Within BEEF-vdW, the point defect In_Si in Fe2GaSi (P4/mmm, No. 123) (1 in every 8 substituted) is found to have a N(E) within ~0.4 eV of EF of 0.801 states/eV per atom, a spin polarisation in the vicinity of the Fermi level of -28.06 % and a maximum site-projected spin moment of 0.537 μB.
The point defect Pd_In in phi-AgIn2 (1 in every 16 substituted) was studied in r²SCAN, where its a equals 6.848 Å, its c-axis lattice parameter equals 5.680 Å and its volumetric strain based on volume per atom equals -1.015 %.
Within HSE, the La3NiSn (10-10) surface (P63/mmc, No. 194) (6.4-Å-thick slab) (remark: doubtful: it includes the strain energy of another functional's geometry) is found to have an E_surf of 0.62 J m-2.
Within HSE, the point defect Ge_O in rutile O2V (1 in every 16 substituted) (remark: doubtful: the cells may differ in a second way, such as a distortion that only some of them made, so their differences needn't come from the stated change) is found to have a ΔE_sub of 1.04 eV.
Cd2MgO4Zn (Cmmm, No. 65) was studied in B3PW91 (remark: doubtful: it includes the strain energy of another functional's geometry), where its formation energy referenced to the Cmmm phases of Cd3ZnO4 and Mg3ZnO4 equals 91.38 meV per atom.
The point defect N_O (site 1 of 3) in Nb2O6Sr (C2/m, No. 12) (1 in every 18 substituted) was studied in HSE (remark: doubtful), where its calculated largest eigenvalue gap in the neighborhood of the Fermi level equals 2.158 eV. As measured, undoped Nb2O6Sr (P21/c) has a band gap of 4.18 eV (powder, UV-vis diffuse reflectance absorption edge).
Within HISS, the (11-20) surface of RbScS2 (R-3m) (5.7 Å film) (remark: doubtful: it includes the strain energy of another functional's geometry) is found to have an E_surf of 0.65 J m-2.
Within LDA, the CSi (010) surface (Cm, No. 8) (7.4-Å-thick slab) (remark: doubtful: it includes the strain energy of another functional's geometry) is found to have an E_surf of 1.39 J m-2. As measured, CSi (hexagonal, P63mc) has a mean surface energy of 3 J/m².
Within AM05, the point defect V_Ta^{0} (site 2 of 2) in PbS6Ta3 (P63/mcm, No. 193) (40-atom supercell) is found to have a N(E) within ~0.4 eV of EF of 0.335 states/eV per atom.
Within SevenNet-0 (machine-learned potential), Pd4RhSc5 (P4/mmm, No. 123) is found to have a Hill shear modulus of 10.00 GPa, a Young's modulus E in the Hill approximation of 29.17 GPa, an elastic tensor component C11 of 124.0 GPa, an elastic tensor component C12 of 116.8 GPa, an elastic tensor component C13 of 116.5 GPa and an elastic tensor component C33 of 120.2 GPa.
Within HSE, the point defect Ti_Cr^{0} in CrRhTi2 (P4/mmm, No. 123) (32-atom supercell) is found to have a N(E) within ~0.4 eV of EF of 0.537 states/eV per atom.
Within HSE12s, Al5CuIrNi3 (P4mm, No. 99) is found to have a N(E) within ~0.4 eV of EF of 0.237 states/eV per atom.
ReTe4W (P-1, No. 2) was studied in rev-vdW-DF2, where its E_f equals -0.04 eV per atom.
TiFeAs (P-62m) was studied in GGA-PBEsol, where its cell volume per atom equals 13.2 Å^3/atom.
Au9Cu (P2/m, No. 10) was studied in r²SCAN, where its cell volume per atom equals 17.0 Å^3/atom.
BiIMnSe2 (C2/m, No. 12) was studied in r2SCAN0 (remark: not the ground state), where its calculated largest eigenvalue gap in the neighborhood of the Fermi level equals 2.741 eV, its calculated HOMO-LUMO energy gap ΔEHL equals 2.741 eV and its maximum site-projected spin moment equals 4.696 μB.